Computed values

PBEsol gives YSc3In2N6 in C2/m a calculated band gap of 0.65 eV.
vdW-DF-C09 gives the (110) facet of NiCuZn2 in #47 (slab thickness = 8.4 Å) (remark: doubtful: it includes the strain energy of another functional's geometry) a surface energy γ of 2.05 J/m2.
Measurements on InP (F-43m) find a work function of 4.65 eV ((110) face). PBEsol predicts that the (110) facet of rock-salt InP (slab thickness = 5.8 Å) has an E_vac − EF of 4.70 eV.
PBEsol gives O substituting for N in rock-salt HfN in Fm-3m (1 in 16) a near-Fermi-level density of states (DOS, window half-width ≈ 0.4 eV) of 0.289 states/eV per atom.
When Ta4Co2N (Fd-3m) is measured, a = 11.53 Å (eta (filled Ti2Ni type)). PBE predicts that Ta4Co2N in #227 has a lattice constant a of 11.60 Å.
r2SCAN+SOC predicts that a sheet of TiSnSe4 in #10 (1 monolayer) (remark: doubtful: it includes the strain energy of another functional's geometry) has a ΔHf of -0.78 eV atom⁻¹.
MS2 predicts that a sheet of ordered GaSe0.625Te0.125S0.25 has a harmonic mean of the directional hole effective masses of 0.266 m_0.
PBEsol gives a neutral Sn vacancy in ordered Sn0.25Si0.25Ge0.5 in #115 (calculated in a cell of 32 atoms) a mean outward relaxation of the nearest neighbours around the defect of -0.428 Å and a largest displacement magnitude among host-lattice atoms of 0.580 Å.